| Compound | Symmetry | System | Theory | Remark | Calculated energy gap [eV] | expt. |
|---|---|---|---|---|---|---|
| tetragonal V3Rh2Pt | #123 | - | DFT-HSE06 | - | 0.00 | - |
| Sr2AsI | R-3m | +3% uniaxial strain along [1-100], other dimensions held | DFT-HSE06 | - | 2.24 | - |
| orthorhombic MgCrO4 | #63 | - | DD-r2SCANH | - | 4.58 | - |
| YVO4 | P4/nbm | - | RS-DDH | - | 4.00 | YVO4 (I41/amd): band gap 3.7 eV (phosphor host, Eu activated) |
| NiAs-type SnCu | - | - | DFT (LDA) | - | 0.00 | - |
| hexagonal VSe | #194 | - | DFT-HSE06 | not the ground state; doubtful | 1.27 | - |
| orthorhombic TaSb2 | #71 | - | HSEsol+SOC | - | 0.00 | TaSb2 (C2/m): band gap 0 eV (a metal, no gap) |
| tetragonal VN | #109 | - | DFT-HSE06 | - | 0.39 | VN (NaCl type, Fm-3m): band gap 0 eV (a metal, no gap) |
| RbNaSn2Cl6 | R3 | - | DFT-r2SCAN | - | 3.57 | - |
| cubic Cu2Ge | #225 | - | WC | - | 0.00 | - |
| orthorhombic Cu2ZnSiS2Te2 | #42 | - | M11 | - | 5.61 | - |
| orthorhombic GeSi5 | #44 | under uniaxial strain of -2.25% in the [010] direction, other dimensions fixed | LAK | - | 0.91 | - |
| orthorhombic Ge5C | #44 | - | DFT-HSE06 | - | 0.00 | - |
| monoclinic Rb2BaSn2Te4 | #12 | with the lattice vectors of Cs2BaSn2Te4 | r2SCAN+SOC | - | 0.83 | - |
| FeB-type HfSi | #62 | - | DFT-PBEsol | - | 0.00 | - |
| tetragonal AgSrAs | #129 | - | DFT (LDA) | - | 0.00 | - |
| trigonal SnPbGe2Te6 | #149 | - | DFT-HSE06 | - | 0.00 | - |
| hexagonal AlS | #194 | with the lattice vectors of GaS | DFT (LDA) | - | 1.12 | - |
| hexagonal WS2 | #186 | - | DFT (LDA) | - | 0.00 | WS2 (2H, P63/mmc): band gap 1.3 eV (indirect) |
| Al2PSb | R3m | at 2 GPa | DFT-HSE06 | - | 0.90 | - |
| monoclinic ordered Cd0.75Hg0.25Te | #6 | - | evGW0@r2SCAN | - | 1.05 | Cd0.75Hg0.25Te (alloy, F-43m): optical gap 1.03 eV (film, electrodeposited, annealed at 300 C, optical absorption) |
| orthorhombic ordered Ge0.75Si0.25 | #51 | -1.5% (010) biaxial strain | DFT-PBEsol | doubtful: the gap is so narrow that the bands may be crossed or inverted | 0.09 | - |
| Ti3S2Se4 | P3m1 | - | HSEsol+SOC | - | 0.00 | - |
| Ta2Si3Ge5 | R3m | - | DFT-PBEsol | - | 0.00 | - |